Calculations on CoTa2O6 in P21/c with a learned potential, on a structure that the potential relaxed and DFT didn't yield a mean atomic volume of the structure optimised with a machine-learned potential and not with DFT of 11.97 Å³/atom, a formation energy from a machine-learning potential on its own relaxed structure without DFT relaxation of -2.689 eV atom⁻¹ and a MLP-predicted formation energy with respect to competing phases for a structure relaxed by the MLP only, without DFT of 47 meV per atom. In the lab, CoTa2O6 (P42/mnm) shows a volume of 11.43 Å³/atom (diffraction).
With a learned potential, on a structure that the potential relaxed and DFT didn't, we obtain for Li6CuSn in Fm-3m a mean atomic volume of the structure optimised with a machine-learned potential and not with DFT of 16.96 Å³/atom, a formation energy from a machine-learning potential on its own relaxed structure without DFT relaxation of -0.150 eV atom⁻¹ and a MLP-predicted formation energy with respect to competing phases for a structure relaxed by the MLP only, without DFT of 109 meV per atom.